carbon disulfide (#136) (under 4.5 GPa) was studied in HSE06+D3, where its min. optical phonon freq. at Γ (imag. as negative) equals 82.72 cm^-1.

NbWMoS6 (#156) (uniaxial strain ∥ [11-20]: -3%) was studied in r²SCAN, where its mean density of states in a window of roughly ±0.2 eV centred on EF equals 0.281 states/eV per atom.

Within GGA-PBEsol, BaSrPb2S4 (#10) is found to have a conduction-band effective mass of 0.27 m_e.

Within PET-MAD-S 1.6 (machine-learned potential), Hg5ZnS4TeSe (#6) (under 1 GPa) is found to have a V/N of 26.4 Å^3/atom.

Al5PAs3Sb (#44) (Imm2 ordering, 40% unlike pairs) was studied in AK13, where its computed electronic band gap equals 2.29 eV.

Within HSE, Al3B4P5As2 (#44) (biaxially strained by -1.5% in the (010) plane) is found to have a computed Eg (direct) of 0.156 eV.

Within HSE, Sc6WO12 (R-3) (+2.4% biaxial strain in the (0001) plane) is found to have a computed electronic band gap of 4.66 eV.

Within HSEsol, ZrSn2Se6 (#163) (fixed ZrSn2S6 cell) is found to have a computed electronic band gap of 0.57 eV.

Within PBEsol+SOC, MnNi3Al2 (#123) is found to have a mean density of states in a window of roughly ±0.2 eV centred on EF of 0.558 states/eV per atom, a highest spin moment of any atom of 3.415 Bohr magnetons and a magnitude of the largest atomic orbital magnetic moment of 0.023 Bohr magnetons.

Within r2SCAN+D3(BJ), TaW2S6 (#8) (uniaxial strain ∥ [010]: -0.8%) is found to have a largest Ta–ligand distance in the first coordination shell of 2.468 Å and a mean strain normal to the load axis of 0.155 %.

TaNb2MoCo8 (#156) (under 5 GPa) was studied in rev-vdW-DF2 (remark: doubtful), where its net magnetization equals 0.03 μB per atom.

Within HSE, niobium (#229) (+3.6% [110]/[001] shear strain) (remark: doubtful: the k-mesh, or the interpolation on it, may be too coarse) is found to have an E_strained − E_unstrained of -1.075 meV per atom and a shearing stress (τ) of -0.288 GPa.

Within r²SCAN, La2Au6Zn (#164) is found to have a V/N of 21.7 Å^3/atom.

Within GGA-PBEsol, NaMg2AlSeS3 (Cm) (+2% biaxial strain in the (010) plane) is found to have a conduction-band effective mass of 0.25 m_e.

Within HSE, CsZnP (#187) (uniaxial strain ∥ [1-100]: -0.8%) is found to have a computed electronic band gap of 1.41 eV.

Within LDA, C10H5FN2 (#2) is found to have a computed Eg (direct) of 2.157 eV.

Ni9InSn2 (P4/mmm) was studied in MS0, where its computed electronic band gap equals 0.00 eV.

Within LDA, a sheet of WMoO6 (+0.8% biaxial strain in its plane) is found to have a directionally averaged hole effective mass (harmonic mean) of 1.210 m_e.

RbLuTe2 (#194) was studied in r²SCAN, where its K0 equals 31 GPa.

Within LDA, demicheleite-(Br) (bismuth sulfobromide) ((010)-plane biaxial strain: +3.6%, cell clamped out of plane) is found to have a conduction-band effective mass of 0.38 m_e.

Within PBEsol+SOC, ZnNiO2 (#47) is found to have a net magnetization of 0.00 μB per atom.

HfNb2WC3 (#160) (under 6 GPa) was studied in r²SCAN, where its computed electronic band gap equals 0.00 eV.

Within PET-MAD-S 1.6 (machine-learned potential), Nb3Ru4In (#166) is found to have a C44 of 20.48 GPa, a Hill-averaged Poisson ratio of 0.429, a vL (polycrystal) of 4.605 km s⁻¹, a transverse wave speed cT in a polycrystalline solid of 1.621 km s⁻¹ and an elastic Debye temperature θD of 217.1 K.

Within r²SCAN, TiTaRe2Mo2 (Imm2) is found to have a V/N of 16.5 Å^3/atom.

Within r²SCAN, Ti2GaC (#160) is found to have a C13 of 62.97 GPa, a C33 of 290.3 GPa, a C44 of 99.13 GPa, a Hill-averaged Poisson ratio of 0.196, a vL (polycrystal) of 7.429 km s⁻¹ and a transverse wave speed cT in a polycrystalline solid of 4.568 km s⁻¹.

InGeBi (#8) (fixed InGeSb cell) was studied in OFR2, where its mean density of states in a window of roughly ±0.2 eV centred on EF equals 0.399 states/eV per atom.

Within HSE, Al3GaBP5 (#8) is found to have a V/N of 18.4 Å^3/atom.

Cr2B (Fddd) (+3.6% biaxial strain in the (001) plane, other dimensions held) was studied in r2SCAN+rVV10, where its computed electronic band gap equals 0.00 eV. Experimentally, unstrained Cr2B (Fddd) has a band gap of 0 eV (a metal, no gap).

Al5P4As (R-3m) was studied in PET-OMAD-S (machine-learned potential), where its G_VRH equals 46.79 GPa, its aggregate Young's modulus Y (VRH) equals 121.6 GPa, its C11 equals 161.8 GPa, its C12 equals 65.79 GPa, its C13 equals 77.16 GPa and its C33 equals 144.2 GPa.

Ba2CoZnO2S2 (P3m1) (+3.6% biaxial strain in the (0001) plane) was studied in HSE, where its computed electronic band gap equals 2.65 eV.

YScAu2Sn2 (#156) was studied in rev-vdW-DF2 (remark: doubtful: the average over energy may be far from the value at the Fermi level itself, and can even change the other way), where its mean density of states in a window of roughly ±0.2 eV centred on EF equals 0.231 states/eV per atom.

Within RPA@PBEsol, CrCo3 (#47) (remark: doubtful: it includes the strain energy of another functional's geometry) is found to have an E_f of 0.13 eV/atom.